Simulation summary

Compound; Symmetry; Case; Functional; Result; experiment
Li2CdSiS4; I-4; (100) surface, 5.6 Å film; HSE; computed smallest valence-to-conduction band gap at the same k-point 3.761 eV; bulk Li2CdSiS4 (Pmn21): band gap = 3.76 eV
In3PSb2; P-3m1; -; MS-PBEl; density of states N(E) averaged over approximately EF ± 0.4 eV 0.476 states/eV per atom; -
Zr5SnSb2; C2/c; neutral Zr vacancy (site 1 of 3), simulation box of 32 atoms; SOGGA; density of states N(E) averaged over approximately EF ± 0.4 eV 0.793 states/eV per atom; -
Cd4ZnTe5; I-4; (100) surface, 5.1 Å film; LDA; ionization potential 5.4 eV; -
MgBeSe2; Cm; neutral Mg vacancy (site 2 of 2), simulation box of 48 atoms; r2SCAN+D4; "net spin magnetisation per cell 2 μ_B; largest on-site spin moment 0.386 μ_B"; -
VWO5; C2/c; -; PET-OMat-S (machine-learned potential); bulk modulus B 61 GPa; -
MoSi5C6; P3m1; neutral Si vacancy (site 3 of 5), simulation box of 48 atoms; r²SCAN; "average nearest-neighbor outward relaxation at the defect site 0.282 angstrom; largest atomic shift in the host crystal 0.339 angstrom"; -
ScCuGe; P31m; Al dopant on a Ge site (next to 3 Cu and 6 Sc), sublattice concentration 1/9; HSE; substitutional energy 1.4 eV; -